{"formula": "TiO2", "sg": "P3_221", "case": "biaxially strained by -1.6% in the (0001) plane", "xc": "GFN1-xTB (tight binding)", "strain energy per atom [meV per atom]": 1.647, "⟨σ∥⟩ (tension positive) [GPa]": -0.969}
{"formula": "Pb6ZnSe7", "sg": "R-3m", "xc": "DFT-r2SCAN", "remark": "doubtful: it includes the strain energy of another functional's geometry", "formation enthalpy [eV atom⁻¹]": -0.62}
{"formula": "BiGa2N3", "sg": "Imm2", "xc": "MACE-MPA-0+D3(BJ) (machine-learned potential)", "remark": "without LO-TO splitting", "highest phonon wavenumber at q = 0 (without LO–TO splitting) [cm^-1]": 577}
{"formula": "tetragonal rutile VO2", "xc": "CHGNet 0.3.0 (machine-learned potential)", "remark": "doubtful: it relaxed to a cell whose proportions differ from the given one's by over 8%", "incompressibility [GPa]": 209, "expt.": "VO2 (monoclinic M1, P21/c): bulk modulus = 213 GPa (300 K, high-pressure powder XRD)"}
{"formula": "Co3Sn2", "sg": "R-3m", "case": "biaxially strained by +1.5% in the (0001) plane", "xc": "DFT-PBE", "magnetic moment per atom [μB per atom]": 0.27}
{"formula": "In2O3", "sg": "P-3m1", "xc": "DFT-PBEsol", "me* [mₑ]": 0.12, "expt.": "In2O3 (Ia-3): electron mass = 0.3 m_e (crystalline)"}
{"formula": "IrOTe", "sg": "P3m1", "xc": "r2SCAN+rVV10", "remark": "doubtful: two programs disagree under rev-vdW-DF2", "c lattice constant [Å]": 4.675}
{"formula": "Ca3NSb", "sg": "Pm-3m", "xc": "DFT-r2SCAN", "lowest zone-center optical phonon frequency (negative if imaginary) [cm^-1]": 112.8}
{"formula": "H4CoO2Cl2", "sg": "C2/m", "xc": "DFT-PBEsol", "maximum atom-resolved spin moment [μ_B]": 2.384, "expt.": "ordered moment = 3.3 μB (for Co)"}
{"formula": "Cd5SeTe4", "sg": "R3m", "xc": "Stillinger-Weber (force field)", "average volume per atom [Å3/atom]": 32.7}
{"formula": "Fe3NiO4", "sg": "Pmmm", "case": "biaxially strained by +1% in the (001) plane", "xc": "DFT-PBEsol", "remark": "doubtful", "N(E) within ~0.2 eV of EF [states/eV per atom]": 0.736, "spin polarization ratio near the Fermi energy [%]": -82.51, "strain energy per atom [meV per atom]": 0.794}
{"formula": "SrPbCl4", "sg": "R-3m", "xc": "DFT-r2SCAN", "me* [mₑ]": 0.78}
{"formula": "Rb4GaTaF12", "sg": "P-3m1", "xc": "DFT-PBEsol", "elastic constant C33 [GPa]": 13.02, "elastic constant C44 [GPa]": 1.60}
{"formula": "Mo2SSe3", "sg": "P3m1", "case": "uniaxial [0001] strain of +3.6%, laterally clamped", "xc": "PBE+D3(BJ)", "direction-averaged hole mass mh (harmonic mean) [mₑ]": 1.525, "strain energy per atom [meV per atom]": 3.602, "uniaxial normal stress (compression negative) [GPa]": 1.741}
{"formula": "stannite Cu2ZnSnSe4", "case": "[100] axis strained uniaxially by -1.6%", "xc": "DFT-PBE", "average volume per atom [Å3/atom]": 23.9, "expt.": "unstrained Cu2ZnSnSe4 (I-42m): volume = 22.93 Å³/atom (diffraction)"}
{"formula": "cubic BaTiO3", "case": "[001] axis strained uniaxially by -2%", "xc": "DFT-HSE06", "theoretical direct gap Eg,dir [eV]": 3.258, "expt.": "unstrained BaTiO3 (Pm-3m): band gap = 3.41 eV (thermal gap from high-temperature equilibrium conductivity (above 600 C), conductivity minimum vs PO2)"}
{"formula": "HfZr2TiO8", "sg": "Amm2", "xc": "DFT-PBE", "cell parameter a [Å]": 3.569, "unit cell dimension b [Å]": 7.110, "c lattice constant [Å]": 10.57, "density [g cm⁻³]": 6.648, "mean nearest-neighbour (NN) spacing [Å]": 2.007}
{"formula": "LuVS4", "sg": "I4_1/amd", "case": "[110] axis strained uniaxially by -3%", "xc": "DFT-PBEsol", "theoretical direct gap Eg,dir [eV]": 0.619}
{"formula": "KLaSi4", "sg": "Pmmm", "case": "+1% biaxial strain in the (100) plane", "xc": "DFT-PBE", "d_max from La to its first coordination shell [Å]": 3.404, "εzz (z normal to the (100) plane) [%]": -0.516}
{"formula": "GaAlAs2", "sg": "Cm", "xc": "DFT (LDA)", "formation enthalpy [eV atom⁻¹]": -0.41}
{"formula": "ReSSe", "sg": "R3m", "xc": "optB88-vdW", "formation enthalpy [eV atom⁻¹]": -0.27}
{"formula": "thortveitite-type Mg2As2O7", "case": "biaxially strained by +1% in the (001) plane", "xc": "DFT-PBEsol", "average volume per atom [Å3/atom]": 12.2, "expt.": "unstrained Mg2As2O7 (C2/m): volume = 11.77 Å³/atom (diffraction)"}
{"formula": "CoNiSi4", "sg": "P4/mmm", "xc": "MS2", "N(E) within ~0.2 eV of EF [states/eV per atom]": 0.181}
{"formula": "Tl3SbS3", "sg": "R3m", "case": "[11-20] axis strained uniaxially by +1.5%", "xc": "HSE06@PBE", "theoretical direct gap Eg,dir [eV]": 1.771}
{"formula": "AlI3", "case": "atomically thin sheet", "xc": "PET-OMAD-S (machine-learned potential)", "remark": "without LO-TO splitting", "highest phonon wavenumber at q = 0 (without LO–TO splitting) [cm^-1]": 330}
{"formula": "wurtzite GaN", "sg": "P63mc", "case": "+3.6% biaxial strain in the (0001) plane, other dimensions held", "xc": "SevenNet-0 (machine-learned potential)", "remark": "without LO-TO splitting", "highest phonon wavenumber at q = 0 (without LO–TO splitting) [cm^-1]": 606, "expt.": "unstrained GaN (P63mc): highest zone-centre phonon = 692 cm⁻¹ (300 K, inelastic x-ray scattering)"}
{"formula": "lacunar spinel V4GaS8", "sg": "F-43m", "xc": "WC", "N(E) within ~0.4 eV of EF [states/eV per atom]": 0.398, "spin polarization ratio near the Fermi energy [%]": -25.46, "maximum atom-resolved spin moment [μ_B]": 1.212, "expt.": "V4GaS8 (R3m): ordered moment = 0.3 μB (for V, the larger of two sites' moments, at 1.5 K, by neutron diffraction, on a powder)"}
{"formula": "LaLuAl2O6", "sg": "P4/mmm", "case": "4 GPa", "xc": "DFT-PBE", "volume change [%]": -1.908}
{"formula": "BaSr2Ti3O9", "sg": "Cmmm", "xc": "DFT-PBEsol", "cell parameter a [Å]": 5.557, "unit cell dimension b [Å]": 16.65, "c lattice constant [Å]": 3.925, "density [g cm⁻³]": 5.490, "mean nearest-neighbour (NN) spacing [Å]": 2.114}
{"formula": "Mg2Cd3Te5", "sg": "R3m", "case": "[0001] axis strained uniaxially by -2%", "xc": "DFT-r2SCAN", "strain averaged over the two transverse directions [%]": 0.575}
{"formula": "GaAlN2", "sg": "F-43m", "xc": "DFT (LDA)", "remark": "doubtful: it includes the strain energy of another functional's geometry", "E − E(R3m ordering) [meV per atom]": -0.002}
{"formula": "Sr2AgInO4", "sg": "P4/mmm", "xc": "SevenNet-0 (machine-learned potential)", "lowest zone-center optical phonon frequency (negative if imaginary) [cm^-1]": -73.21}